{"formula": "O5 P1 Ta1", "sg": "C2/c, #15", "case": "-2.4% equibiaxial strain in (100)", "xc": "HSE06@PBE", "calculated Eg [eV]": 5.65}
{"formula": "Co3 Ru1 Si8", "sg": "Cmmm, #65", "xc": "PBEsol", "remark": "doubtful: it includes the strain energy of another functional's geometry", "formation enthalpy [eV atom⁻¹]": -0.49}
{"formula": "LiNbO3 (LN)", "sg": "C2/m, #12", "xc": "PBEsol", "lowest zone-center optical phonon frequency (negative if imaginary) [1/cm]": 66.68}
{"formula": "SiO2 (silicon dioxide)", "sg": "P6222, #180", "xc": "SevenNet-0 (machine-learned potential)", "relative total energy (P41212 phase taken as zero) [meV per atom]": 10.90}
{"formula": "cubic boron arsenide", "sg": "F-43m, #216", "xc": "GW (G0W0@PBE)", "calculated Eg [eV]": 1.78, "observed": "band gap 1.82 eV (zincblende)"}
{"formula": "Co2 Pd1 Pt1", "sg": "Pmmm, #47", "xc": "EAM (force field)", "compression modulus [GPa]": 222}
{"formula": "ordered Bi2Se0.5S0.5", "sg": "Pc, #7", "xc": "r2SCAN", "electronic DOS in a window of about ±0.4 eV centered on the Fermi energy [states/eV per atom]": 0.449}
{"formula": "corundum-type vanadium(III) oxide", "sg": "R-3c, #167", "case": "under uniaxial strain of +3% in the [0001] direction", "xc": "PBE", "V/N [A^3/atom]": 10.3, "observed": "unstrained V2O3 (R-3c): volume 9.88 Å³/atom (diffraction)"}
{"formula": "ordered RbGe0.5Sn0.5I0.5Br2.5", "sg": "Pmmm, #47", "xc": "PBEsol", "lattice parameter a [Å]": 5.601, "length of lattice vector b [Å]": 5.769, "lattice parameter c [Å]": 11.18, "mass density [g/cm3]": 4.085, "average nearest-neighbor distance ⟨dNN⟩ [Å]": 3.021}
{"formula": "N-phase sodium niobium oxide", "xc": "HSE06", "calculated minimum vertical band gap [eV]": 4.133, "observed": "NaNbO3 (Pbcm): smallest direct gap 4.45 eV (295 K, spectroscopic ellipsometry)"}
{"formula": "PtSe2", "case": "sheet", "xc": "GFN1-xTB (tight binding)", "calculated Eg [eV]": 1.01}
{"formula": "Pb2HfTiO6", "sg": "P4/mmm", "xc": "PBE", "calculated minimum vertical band gap [eV]": 1.666}
{"formula": "SnSe (tin monoselenide)", "case": "free-standing 2D crystal, under an in-plane biaxial strain of +1.5%", "xc": "HSEsol", "calculated minimum vertical band gap [eV]": 1.462}
{"formula": "ordered Na1.5Li0.5VO3", "sg": "C2/c, #15", "xc": "PBE+U", "V/N [A^3/atom]": 10.8}
{"formula": "La2NiO4", "sg": "I4/mmm", "case": "at 2 GPa", "xc": "revPBE", "electronic DOS in a window of about ±0.2 eV centered on the Fermi energy [states/eV per atom]": 0.414, "DOS spin polarization near EF [%]": -76.02, "largest local magnetic moment (spin contribution) [μB]": 0.910, "observed": "La2NiO4 (phase not stated) at ambient pressure: ordered moment 1.68 μB (for Ni, neutron diffraction)"}
{"formula": "Ge1 N4 Si1 Sn1", "sg": "Pm, #6", "case": "-3.6% equibiaxial strain in (100)", "xc": "PBEsol", "lattice parameter a [Å]": 8.242, "length of lattice vector b [Å]": 3.005, "lattice parameter c [Å]": 7.846, "mass density [g/cm3]": 5.279, "average nearest-neighbor distance ⟨dNN⟩ [Å]": 1.799, "minimum first-shell distance around Si [Å]": 1.702}
{"formula": "BaSrZr2O6", "sg": "Fm-3m", "case": "-1.6% biaxial strain in the (001) plane", "xc": "LDA", "calculated minimum vertical band gap [eV]": 3.225}
{"formula": "rutile germania", "xc": "GLLB-SC", "calculated minimum vertical band gap [eV]": 2.962, "observed": "band gap 4.6 eV (rutile)"}
{"formula": "Al1 In2 N3", "sg": "P3m1, #156", "xc": "PBEsol", "elastic Debye temperature θD [K]": 454.4}
{"formula": "ordered Zr0.2Ti0.4Hf0.4N", "sg": "R3m, #160", "xc": "PBEsol", "V/N [A^3/atom]": 10.6}
{"formula": "ordered Y3Ta0.5Nb0.5O7", "sg": "C2/m, #12", "case": "+0.75% equibiaxial strain in (010)", "xc": "PBE", "calculated minimum vertical band gap [eV]": 3.084}
{"formula": "CuScTe2", "sg": "R-3m", "xc": "PET-OMAD-S (machine-learned potential)", "compression modulus [GPa]": 65}
{"formula": "ordered W0.5Mo0.5S2", "case": "free-standing 2D crystal, uniaxial strain of +6% in the sheet plane, transverse to the shortest primitive vector", "xc": "HSE06@PBE", "calculated Eg [eV]": 1.93}
{"formula": "MgZnSe2", "sg": "R-3m", "case": "-2% uniaxial strain along [0001]", "xc": "PBEsol", "remark": "doubtful: the gap is so narrow that the bands may be inverted", "harmonic mean of the directional hole effective masses [m₀]": 0.541}
{"formula": "ordered In0.4Ga0.6P", "sg": "C2, #5", "xc": "PBE", "lowest zone-center optical phonon frequency (negative if imaginary) [1/cm]": 84.64}
{"formula": "Li2 O6 Os1 Pt1", "sg": "R-3, #148", "case": "-2% equibiaxial strain in (0001)", "xc": "PBE", "strain component in the direction normal to (0001) [%]": 1.966}
{"formula": "ordered Ta0.5Nb0.5MoSe4", "case": "free-standing 2D crystal, εyy = +1.5%, other strain components zero, y in-plane and ⊥ shortest lattice vector", "xc": "PBE", "electronic DOS in a window of about ±0.2 eV centered on the Fermi energy [states/eV per atom]": 0.585, "strain-induced change in total energy [meV per atom]": 2.254, "uniaxial stress (tension positive) [N/m]": 1.386}
{"formula": "InTe (indium monotelluride)", "case": "free-standing 2D crystal", "xc": "r2SCAN", "conduction band minimum below the vacuum level [eV]": 3.67}
{"formula": "ordered In0.5Al0.5N", "sg": "Pmn21, #31", "case": "P = 4.5 GPa", "xc": "PBE", "lattice parameter a [Å]": 3.291, "length of lattice vector b [Å]": 5.857, "lattice parameter c [Å]": 5.277, "mass density [g/cm3]": 5.544, "average nearest-neighbor distance ⟨dNN⟩ [Å]": 1.945, "minimum first-shell distance around In [Å]": 2.123}
{"formula": "Al1 Ga1 N3 Sc1", "sg": "Imm2, #44", "xc": "revPBE", "calculated Eg [eV]": 1.71}
{"formula": "Bi (bismuth)", "sg": "P63/mmc, #194", "xc": "PBE", "remark": "doubtful: it includes the strain energy of another functional's geometry", "relative total energy (Pmma phase taken as zero) [meV per atom]": 91.19}
{"formula": "Hf1 S6 Sn2", "case": "free-standing 2D crystal", "xc": "SevenNet-0 (machine-learned potential)", "formation enthalpy [eV atom⁻¹]": -0.79}